Calculated properties

Ti3Ru2Cu [#123], +0.8% uniaxial strain along [001]; r²SCAN; average volume per atom 14.5 Å3/atom
C4Br2F6Te [#15], at 6 GPa; r2SCAN+rVV10; average volume per atom 14.0 Å3/atom
PtWSe4 [#166]; rev-vdW-DF2; average volume per atom 21.9 Å3/atom
FePd2Ni [#139]; BLYP; average volume per atom 14.3 Å3/atom
MnNiAl2 [P4/mmm]; PBEsol; average volume per atom 12.2 Å3/atom
Ba2RuFeO6 [Fm-3m], +1.5% uniaxial strain along [111]; PBEsol; average volume per atom 12.7 Å3/atom
RuCuZn2 [#221]; MACE-MPA-0 (machine-learned potential); average volume per atom 13.3 Å3/atom
Ca5Ir3S12 [#189], -0.8% uniaxial strain along [1-100]; r²SCAN; average volume per atom 20.3 Å3/atom
Hf5ZrO2 [C2]; SevenNet-0 (machine-learned potential); average volume per atom 17.4 Å3/atom
FeNb2O6 [#136]; HSE06; average volume per atom 11.5 Å3/atom; vs observed: FeNb2O6 (Pbcn): volume = 11.47 Å³/atom (diffraction)
FeIrN4 [P21212]; PBEsol; average volume per atom 8.2 Å3/atom
Tl2GeSe3 [#2], -1.5% biaxial strain in the (001) plane; PET-MAD-S 1.6 (machine-learned potential); average volume per atom 29.8 Å3/atom